{"compound": "V₄CrMo₅", "space_group": "Amm2, No. 38", "method": "MACE-MPA-0 (machine-learned potential)", "formation energy [eV per atom]": -0.11}
{"compound": "CsInCl₃", "space_group": "R3̄, No. 148", "method": "r²SCAN", "highest zone-centre vibration of the computed cell [cm⁻¹]": 259.0}
{"compound": "Zr₂MoPt", "space_group": "Fm3̄m, No. 225", "method": "GGA-PBEsol", "lowest optical phonon at the zone centre (negative if imaginary) [cm⁻¹]": 146.5}
{"compound": "Nb₂PdPt₅", "space_group": "C222, No. 21", "method": "BEEF-vdW", "volume [Å³ per atom]": 16.1}
{"compound": "ZrMoWO₈", "space_group": "P3m1, No. 156", "method": "r2SCAN+D3(BJ)", "remark": "doubtful: two programs disagree under rVV10", "volume [Å³ per atom]": 15.9}
{"compound": "BaCa", "space_group": "Cmmm, No. 65", "system": "on the lattice of BaSr", "method": "LDA", "density of states within about 0.2 eV of the Fermi level [states/eV per atom]": 1.414, "mean Fermi velocity [10⁵ m/s]": 2.346}
{"compound": "CsCl-type rhodium aluminide", "system": "-2% biaxial strain in the (110) plane", "method": "GW (G0W0@PBEsol)", "calculated band gap [eV]": 0.00}
{"compound": "Mg₂Hg₂SeTe₃", "space_group": "P3m1, No. 156", "method": "GGA-PBEsol", "formation energy [eV per atom]": -0.48}
{"compound": "Hf₃B₄", "space_group": "Immm, No. 71", "method": "r2SCAN-L", "density of states within about 0.2 eV of the Fermi level [states/eV per atom]": 0.311}
{"compound": "MgCa₃O₄", "space_group": "P4̄3m, No. 215", "method": "GGA-PBEsol", "volume [Å³ per atom]": 15.9}
{"compound": "In₂GaAsP₂", "space_group": "Cm, No. 8", "method": "GGA-PBEsol", "remark": "without LO-TO splitting", "highest zone-center phonon frequency [cm⁻¹]": 336}
{"compound": "Ta₆NiPt", "space_group": "Pm3̄, No. 200", "method": "MACE-MPA-0 (machine-learned potential)", "volume [Å³ per atom]": 16.6}
{"compound": "Ba₃In₂O₅Se", "space_group": "P4/mmm, No. 123", "method": "r²SCAN", "lattice constant a [Å]": 4.224, "lattice constant c [Å]": 11.70, "density [g/cm³]": 6.369, "mean distance to the nearest neighbour [Å]": 2.421}
{"compound": "aluminium nitride", "space_group": "R3m, No. 160", "system": "at 7.5 GPa", "method": "HSE", "calculated smallest direct gap [eV]": 5.917, "expt.": "AlN (F-43m): smallest direct gap = 5.93 eV (film, spectroscopic ellipsometry)"}
{"compound": "ZrAuCu₄", "space_group": "F4̄3m, No. 216", "system": "-0.8% biaxial strain in the (111) plane", "method": "EAM (force field)", "volume [Å³ per atom]": 13.7}
{"compound": "Sc2Te3", "space_group": "P21/m", "method": "rev-vdW-DF2", "remark": "doubtful: the gap is so narrow that the bands may be inverted", "hole mass (harmonic mean over directions) [m_e]": 0.213}
{"compound": "AgZn₂Ga", "space_group": "R3m, No. 160", "system": "+2.25% shear strain between [1-100] and [11-20]", "method": "HISS", "density of states within about 0.2 eV of the Fermi level [states/eV per atom]": 0.253, "mean Fermi velocity [10⁵ m/s]": 10.70, "energy relative to the unstrained cell [meV/atom]": 0.724, "shear stress [GPa]": 0.438}
{"compound": "LiSb₃O₄I₂", "space_group": "Amm2, No. 38", "method": "r²SCAN", "formation energy [eV per atom]": -1.29}
{"compound": "NaCd₂InS₄", "space_group": "I4̄2m, No. 121", "method": "r²SCAN", "volume [Å³ per atom]": 26.0}
{"compound": "TlInTeS₄", "space_group": "I4̄, No. 82", "method": "mBJ", "mean electron effective mass [electron masses]": 0.62}
{"compound": "Pd₆AgAu₃In₂", "space_group": "Cm, No. 8", "method": "PET-MAD-S 1.6 (machine-learned potential)", "lowest optical phonon at the zone centre (negative if imaginary) [cm⁻¹]": 61.80}
{"compound": "LiNbO3-type ZnGeO3", "space_group": "R3c", "system": "-1% uniaxial strain along [11-20]", "method": "r²SCAN", "volume [Å³ per atom]": 9.4}
{"compound": "Nb₂ZrTiS₄Se₄", "space_group": "C2/m, No. 12", "method": "HSE06+D3(BJ)", "density of states within about 0.4 eV of the Fermi level [states/eV per atom]": 0.345}
{"compound": "BeCd4Se5", "space_group": "R3m", "method": "PET-MAD-S 1.6 (machine-learned potential)", "elastic constant C44 [GPa]": 16.20, "Poisson's ratio (Hill average)": 0.354, "longitudinal speed of sound in a polycrystal [km/s]": 3.692, "transverse speed of sound in a polycrystal [km/s]": 1.756, "elastic Debye temperature [K]": 197.4}
{"compound": "Sb₂Se₂Te", "space_group": "R3̄m, No. 166", "system": "-1% uniaxial strain along [11-20]", "method": "PET-OMat-S+D3(BJ) (machine-learned potential)", "energy relative to the unstrained cell [meV/atom]": 0.402, "uniaxial stress, positive in tension [GPa]": -0.464}
{"compound": "Fe₂SnPb", "space_group": "Imm2, No. 44", "method": "SevenNet-l3i5 (machine-learned potential)", "transverse speed of sound in a polycrystal [km/s]": 1.958, "elastic Debye temperature [K]": 242.8}
{"compound": "MgSrAu₂Zn₂", "space_group": "P3̄m1, No. 164", "method": "LDA", "formation energy [eV per atom]": -0.54}
{"compound": "In₂Ga₄AsN₃Sb₂", "space_group": "P1, No. 1", "method": "r²SCAN", "volume [Å³ per atom]": 19.4}
{"compound": "In₂LuAlSe₄S₂", "space_group": "P1, No. 1", "method": "r²SCAN", "density [g/cm³]": 5.720, "mean distance to the nearest neighbour [Å]": 2.539, "lattice constant a [Å]": 6.669, "lattice constant b [Å]": 6.685, "lattice constant c [Å]": 7.101, "mean distance from S to its 4 nearest neighbours [Å]": 2.639}
{"compound": "Sr₂SnI₆", "space_group": "C2/m, No. 12", "method": "SCAN+rVV10", "calculated band gap [eV]": 2.57}
{"compound": "tin(II) oxide", "space_group": "Pmn2₁, No. 31", "system": "-2% biaxial strain in the (001) plane", "method": "LDA", "remark": "doubtful: it relaxed to a cell whose proportions differ from the given one's by over 8%; without LO-TO splitting", "highest zone-center phonon frequency [cm⁻¹]": 492}
{"compound": "Pb₂MgSnTe₄", "space_group": "P2/m, No. 10", "method": "LDA (VWN)", "remark": "doubtful: the gap is so narrow that the bands may be crossed or inverted", "calculated band gap [eV]": 0.12}